LiBGeO4 (space group I-4), +4.5% shear strain between [110] and [001] / DFT-PBE / average nearest-neighbor distance ⟨d_NN⟩: 1.597 Å / minimum first-shell coordination distance d_min of B: 1.474 Å / distance from boron to the furthest atom in its first coordination sphere: 1.496 Å
trigonal LiAgB2Si2 (space group P-3m1) / DFT-PBE / V/N: 13.6 Å³/atom
hexagonal Cu5Al3 (space group P-6m2) / SevenNet-l3i5 (machine-learned potential) / lowest optical phonon frequency at Γ (imaginary shown as negative): -72.27 1/cm
monoclinic ordered In0.4Ga0.6N (space group C2), -2% [010] uniaxial strain / PET-MAD-S 1.6+D3(BJ) (machine-learned potential) / V/N: 12.7 Å³/atom
rhombohedral NiTi3 (space group R-3m) / PET-OMAD-S (machine-learned potential) / V/N: 14.8 Å³/atom
trigonal SnAl2 (space group P-3m1) / DFT-PBEsol (remark: without LO-TO splitting) / highest phonon wavenumber at q = 0 (without LO–TO splitting): 284 1/cm
rutile SnO2 (space group P42/mnm), +1.5% [001] uniaxial strain / CHGNet 0.3.0+D3(BJ) (machine-learned potential) / lowest optical phonon frequency at Γ (imaginary shown as negative): 85.29 1/cm
monoclinic Li2HfO3 (space group C2/c) / DFT-PBE / V/N: 10.3 Å³/atom
orthorhombic In2O3 (space group Pbca), under +2.25% shear between [100] and [001] / DFT (r2SCAN) / strain energy: 1.586 meV/atom / τ: 1.802 GPa
tetragonal TaVS5 (space group I4mm) / DFT-PBE / V/N: 32.0 Å³/atom
tetragonal BaH2GeO4 (space group I-42d), under 6 GPa pressure / DFT-PBEsol / V/N: 11.8 Å³/atom
tetragonal Li6O2ClBr (space group P4/mmm), biaxially strained by -1% in the (001) plane / DFT (r2SCAN) / V/N: 11.7 Å³/atom
orthorhombic ordered W0.25Mo0.75S2 (space group Pmm2), biaxially strained by +2% in the (010) plane / PBE+D3(BJ) / V/N: 17.9 Å³/atom
Sn3GeS4Se4 (space group P-3m1) / r2SCAN+D3(BJ) / V/N: 23.7 Å³/atom
trigonal Ta3Nb3V2N8 (space group P3m1), biaxially strained by -2.4% in the (0001) plane / DFT-PBEsol / V/N: 9.7 Å³/atom
hexagonal Rb3Sb (space group P63/mmc), biaxially strained by +2.4% in the (0001) plane, cell otherwise fixed / PBE0@PBE / computed band gap: 1.23 eV; vs measured: Rb3Sb (cubic, Li3Bi type, Fm-3m): band gap = 1.0 eV (p-type)
Na2GeO3 (space group Cmc21), at 5 GPa / mBJ / CBM effective mass: 0.65 m_0
trigonal CuGaO2 (space group P3m1) / DFT-PBE / V/N: 12.5 Å³/atom; vs measured: CuGaO2 (R-3m): volume = 11.32 Å³/atom (diffraction)
monoclinic Rb2PbGeO4 (space group C2) / DFT-PBEsol / ΔH_f: -1.51 eV/atom
tetragonal Ba2ZrTiO6 (space group P4mm) / DFT-PBE / length of lattice vector a: 4.152 Å / c-axis length: 8.244 Å / density ρ: 5.957 g/cm³ / average nearest-neighbor distance ⟨d_NN⟩: 2.196 Å
rhombohedral In6AlSb7 (space group R3), biaxially strained by -1.2% in the (0001) plane / DFT-PBE / length of lattice vector a: 12.15 Å / c-axis length: 11.47 Å / density ρ: 5.327 g/cm³ / average nearest-neighbor distance ⟨d_NN⟩: 2.792 Å / minimum first-shell coordination distance d_min of Al: 2.698 Å / distance from aluminum to the furthest atom in its first coordination sphere: 2.711 Å
tetragonal Ta2NbC3 (space group I4/mmm), under +1.5% shear between [100] and [001] / PW91 / density of electronic states g(E) within roughly 0.2 eV on either side of the Fermi level: 0.288 states/eV per atom
orthorhombic Mo2PtNi (space group Pmmm), with the lattice vectors of Fe2PtNi / DFT-PBEsol / average nearest-neighbor distance ⟨d_NN⟩: 2.481 Å / mean distance between the molybdenum site and the 12 closest atoms: 2.589 Å
cubic PtZr (space group Pm-3m) / MACE-MPA-0 (machine-learned potential) / ΔH_f: -0.92 eV/atom; vs measured: PtZr (Cmcm): formation enthalpy = -190 kJ/mol, or -0.99 eV/atom